First-principles data

With DFT-PBEsol, we obtain for PSc4Se3 [Pm-3m, cubic] (under biaxial strain of +2% in the (111) plane) a V/N of 19.6 A^3/atom.

With DFT-PBEsol, we obtain for CuPdZr2 [P4/mmm, tetragonal] a Debye temperature (elastic) of 233.1 K.

Calculations on BaLaMg4 [F-43m, cubic] with LAK yield a density of states within about 0.2 eV of the Fermi energy of 0.846 states/eV per atom.

With PET-OMAD-S (machine-learned potential), we obtain for IrNbTaV [F-43m, cubic] a longitudinal acoustic velocity (polycrystalline average) of 5.038 km/s, a S-wave velocity of the polycrystalline material of 2.642 km/s and a Debye temperature (elastic) of 354.2 K.

With MACE-MPA-0 (machine-learned potential), we obtain for CN3Zr4 [Pm, monoclinic] a Voigt–Reuss–Hill shear modulus of 63.98 GPa, an aggregate Young's modulus Y (VRH) of 173.4 GPa, a Poisson's ratio from the Hill-averaged bulk and shear moduli of 0.355, a longitudinal acoustic velocity (polycrystalline average) of 6.780 km/s, a S-wave velocity of the polycrystalline material of 3.212 km/s and a Debye temperature (elastic) of 446.2 K.

Calculations on YCuAs [P-6m2] with DFT (LDA) yield a V/N of 17.9 A^3/atom.

Calculations on zinc sulfide [P63mc, hexagonal] (+1% axial strain in the [1-100] direction) with DFT-r2SCAN yield a V/N of 19.7 A^3/atom. As measured, unstrained ZnS (16-layer polytype, P63mc) has a volume of 19.78 Å³/atom (diffraction).

With DFT-HSE06, we obtain for Cs2TiBr6 [Fm-3m] a V/N of 36.6 A^3/atom.

Calculations on tritin tetroxide [P21/c, monoclinic] with rVV10 yield a calculated bandgap of 2.05 eV. As measured, Sn3O4 (P21/c) has a band gap of 2.46 eV (powder, nanostructure, UV-vis diffuse reflectance).

Calculations on InKO2 [P63/mmc, hexagonal] with AM05 yield a mean electronic dielectric constant ε_∞ of 3.862, a directionally averaged long-wavelength refractive index of 1.965 and an optical anisotropy Δn (n_e − n_o) of -0.170.

Calculations on AlGa4N2Sb3 [R3m, rhombohedral] with DFT-HSE06 yield a density of states within about 0.2 eV of the Fermi energy of 0.155 states/eV per atom.

With DFT-PBEsol, we obtain for InZn2 [I4/mmm, tetragonal] a V/N of 17.9 A^3/atom.

Calculations on AuCu4Sn [F-43m, cubic] with TPSS yield a density of states within about 0.2 eV of the Fermi energy of 0.357 states/eV per atom.

Calculations on B2SSbZr4 [P-6m2, hexagonal] with DFT-PBEsol yield a V/N of 17.2 A^3/atom.

Calculations on Hg2Mg2Te7Zn3 [R3m, rhombohedral] with DFT-r2SCAN yield an enthalpy of formation of -0.58 eV atom⁻¹.

Calculations on KMg4Sb3 [P4/mmm, tetragonal] with DFT-HSE06 yield a calculated bandgap of 1.13 eV.

With DFT-PBEsol, we obtain for Ba2BrInO3 [P4/nmm, tetragonal] (remark: without LO-TO splitting) an ω_max(Γ) of 569 1/cm.

With DFT-HSE06, we obtain for AgAu2Ta3 [C2/m, monoclinic] an enthalpy of formation of 0.12 eV atom⁻¹.

Calculations on stannite-type Cu2SiTe4Zn (external pressure of 1.5 GPa) with DFT-HSE06 yield a ΔV/V_0 of -2.617 %.

With PET-OMAD-S+D3(BJ) (machine-learned potential), we obtain for ZnInGaSe2STe [P1] a bulk modulus B of 41 GPa.

With DFT (LDA), we obtain for α′-CoFe (remark: without LO-TO splitting) an ω_max(Γ) of 236 1/cm.

Calculations on Al4Pt2RhRu [P4mm, tetragonal] with WC yield a density of states within about 0.2 eV of the Fermi energy of 0.289 states/eV per atom.

With DFT-r2SCAN, we obtain for IrRu3Sc2 [R-3m, rhombohedral] (using the Sc2Fe3Ir cell parameters) a lowest optical-branch frequency at the BZ center (negative for an imaginary mode) of 75.48 1/cm.

Calculations on Ge2Mo3SiV3 [P-62m, hexagonal] with DFT-r2SCAN yield an electrical resistivity at 300 K of 120.7 μΩ·cm.

With DFT-HSE06, we obtain for FeNbRu2 [I4/mmm, tetragonal] a DOS spin polarization near E_F of -26.70 % and a maximum local spin moment of 3.764 Bohr magnetons.

With OFR2, we obtain for AuInNi [Imma, orthorhombic] (+2% axial strain in the [010] direction) a calculated bandgap of 0.00 eV.

With r²SCANh, we obtain for Cd2CsGaSe4 [I-42m, tetragonal] (remark: doubtful: a reported test of magnetic order or of stability may not show what is said of it) a calculated bandgap of 1.12 eV.

With PET-OMAD-S (machine-learned potential), we obtain for CdMg2O3 [P-3m1, trigonal] (remark: without LO-TO splitting) an ω_max(Γ) of 589 1/cm.

Calculations on N2VW2Zr [Amm2, orthorhombic] with MACE-MPA-0 (machine-learned potential) yield a lowest optical-branch frequency at the BZ center (negative for an imaginary mode) of -75.93 1/cm.

Calculations on LaNiPdZn [R3m, rhombohedral] with PET-OMat-S (machine-learned potential) yield a V/N of 19.6 A^3/atom.

With DFT-PBEsol, we obtain for super-Cmcm indium antimonide (+1.2% axial strain in the [100] direction) a density of states within about 0.4 eV of the Fermi energy of 0.385 states/eV per atom, a strain energy per atom of 1.518 meV atom⁻¹ and a uniaxial normal stress (compression negative) of 1.576 GPa.

With DFT-PBEsol, we obtain for M-type lutetium tantalate [C2/c, monoclinic] (-0.5% axial strain in the [001] direction) a lowest optical-branch frequency at the BZ center (negative for an imaginary mode) of 102.7 1/cm, a mean electronic dielectric constant ε_∞ of 4.821 and a directionally averaged long-wavelength refractive index of 2.196. In the lab, unstrained LuTaO4 (M'-type fergusonite, P2/a, P2/c) shows an electronic permittivity of 4.18 (ceramic, 300 K, infrared reflectivity fit).